When W8AlB3 (P422) is calculated with DFT-PBEsol, the transverse speed of sound in a polycrystal is 2.982 km/s and the elastic Debye temperature is 423.3 K. When InNiBi (F-43m) is calculated with TM, the density of states within about 0.2 eV of the Fermi level is 0.411 states/eV per atom and the mean Fermi velocity is 7.517 10⁵ m/s. We ran r2SCAN+rVV10 on MnZn3Te4 (P-42m) (+1.6% biaxial strain parallel to (110), zero out-of-plane strain) and found that its largest spin moment on one atom is 4.543 μB. When InSbS3 (Cmc21) is calculated with DFT (LDA), the energy of formation is -0.6 eV per atom. When Sr2Se3 (I41md) (under 2 GPa pressure) is calculated with mBEEF, the computed band gap is 0.9 eV. When In5Ga2Sb3As4 (R3m) (under uniaxial strain of -2.4% in the [0001] direction) is calculated with DFT-r2SCAN, the energy relative to the unstrained cell is 4.969 meV/atom and the uniaxial stress, positive in tension is -2.225 GPa. Measurements on ScVO4 (I41/amd) find an optical gap of 3.49 eV (77 K, lowest band of the luminescence excitation spectrum). When scandium orthovanadate (P2/c) is calculated with DFT-HSE06, the computed smallest direct gap is 3.619 eV. When ZnFeP2O7 (P1) is calculated with DFT-r2SCAN, the density is 4.009 g/cm³, the mean distance to the nearest neighbour is 1.604 Å, the lattice constant a is 4.527 Å, the lattice constant c is 5.589 Å, the mean distance from Fe to its 6 nearest neighbours is 2.184 Å and the mean distance from Zn to its 6 nearest neighbours is 2.169 Å. When HfSn2GeO8 (Cmmm) is calculated with DFT-PBEsol, the mean electron mass is 0.27 electron masses. When BeZn4SeTe4 (Imm2) is calculated with PET-OMat-S+D3(BJ) (machine-learned potential), the volume is 26 Å³ per atom. In the lab, V3B4 (Immm) shows a volume of 8.62 Å³/atom (295 K, diffraction). When V3B4 (Immm) is calculated with DFT-r2SCAN, the volume is 8 Å³ per atom. When Na2LiRhH6 (Fm-3m) is calculated with DFT (LDA), the static permittivity is 10.